Simulation summary

crystal; space group; case; functional; result; experiment
Li2CaSiO4; I-42m; at 5 GPa; SCAN; electron effective mass 0.51 m₀; -
pyrolusite (manganese(IV) oxide); -; -; DFT-LDA; "density of states within about 0.2 eV of the Fermi energy 0.382 states/eV per atom; maximum local spin moment 2.230 μ_B"; ordered moment = 2.34 μB (rutile, for Mn, neutron scattering)
PbZrO3; P4mm; -; revPBE; calculated direct band gap 2.692 eV; -
RbCuScN2; P-4m2; uniaxial [100] strain of +3%; SevenNet-l3i5 (machine-learned potential); cell volume per atom 19.4 Å3/atom; -